Hf3La4O12 (R-3, #148); DFT-PBE; volume 14 Å³ per atom
Ir3W (Pm-3m, #221); DFT-PBE; density of states within about 0.2 eV of the Fermi level 0.704 states/eV per atom; mean Fermi velocity 4.569 10⁵ m/s
NbPb2ScO6 (Pmm2, #25), (010) in-plane biaxial strain of -4.5%; AM05; hole mass (harmonic mean over directions) 0.479 m_e
NiAs-type MnTe; DFT (LDA) (remark: doubtful); density of states within about 0.2 eV of the Fermi level 0.281 states/eV per atom
Ag5PS4Cl2 (Amm2, #38), +3% [001] uniaxial strain; DFT (r2SCAN); electron effective mass 0.26 electron masses
PtSn2ZrSe8, atomically thin sheet, ε_biax = +2.25% in plane; PBE0@PBE; computed band gap 1.6 eV
AlAuO2 (P4/mmm, #123); vdW-DF-cx; mean Fermi velocity 2.163 10⁵ m/s
2H-GaAgO2; vdW-DF-cx; computed band gap 0.6 eV; vs experiment: GaAgO2 (α, delafossite, R-3m): band gap 2.38 eV
Ru4Ge3Pb (R3, #146); DFT-PBE; formation energy 0.0 eV per atom
LiSb2NbO6 (P4mm, #99); SevenNet-0+D3(BJ) (machine-learned potential); volume 15 Å³ per atom
GeSiN2O (Cm, #8), +3% uniaxial deformation along [010], cell otherwise fixed; DFT-PBE; mean distance to the nearest neighbour 1.742 Å; shortest distance from Ge to its first shell of neighbours 1.799 Å; longest distance from Ge to its first shell of neighbours 1.868 Å
ordered AlAs0.5Sb0.5 (R3m, #160); DFT (r2SCAN); formation energy -0.4 eV per atom
TiZrSr2O6 (Fm-3m, #225), +3% [111] uniaxial strain; PET-OMat-S (machine-learned potential); volume 14 Å³ per atom
SnSSe (R3m); PBE+D3(BJ); volume 23 Å³ per atom
Y2GeSiO7 (Cm, #8); DFT-PBEsol; computed band gap 4.3 eV
Pb2ZrTiO6 (P4/mmm); BLYP; computed band gap 1.6 eV
TaNb5N6 (Pmm2), +0.5% biaxial strain in the (100) plane; PET-OMat-S (machine-learned potential); energy relative to the unstrained cell 1.212 meV/atom; mean in-plane stress, positive in tension 3.522 GPa
SnSi3 (P-4m2); PET-OMAD-S (machine-learned potential); shear modulus (Hill average) 35.39 GPa; Young's modulus (Hill average) 91.07 GPa; elastic constant C11 126.7 GPa; elastic constant C12 34.52 GPa; elastic constant C13 53.40 GPa; elastic constant C33 104.8 GPa
La2Si2O7 (Fd-3m), -1.6% uniaxial strain along [001]; DFT-PBE; volume 12 Å³ per atom; vs experiment: unstrained La2Si2O7 (P-1): volume 13.17 Å³/atom (diffraction)
CrCdSTe (P3m1), +1% uniaxial strain along [1-100]; DFT-PBEsol; volume 21 Å³ per atom
β-Fe2PO5, +0.8% [001] uniaxial strain; MACE-MPA-0 (machine-learned potential); energy relative to the unstrained cell 0.326 meV/atom; uniaxial stress, positive in tension 1.125 GPa
AgIrW2 (Pmm2, #25); DFT-PBE; lattice constant a 2.784 Å; lattice constant b 4.534 Å; lattice constant c 4.967 Å; density 17.69 g/cm³; mean distance to the nearest neighbour 2.780 Å; shortest distance from Ir to its first shell of neighbours 2.784 Å
ordered Zr0.25Ti0.75O2 (Cm, #8), +1.5% [001]/[010] shear strain; DFT-PBE (remark: doubtful: the cells may differ in a second way, such as a distortion that only some of them made, so their differences needn't come from the stated change); energy relative to the unstrained cell 0.246 meV/atom
FeB-type TiSi (Pnma), +3% biaxial strain in the (010) plane, other dimensions held; DFT-PBEsol; mean distance to the nearest neighbour 2.510 Å; shortest distance from Ti to its first shell of neighbours 2.598 Å; longest distance from Ti to its first shell of neighbours 2.824 Å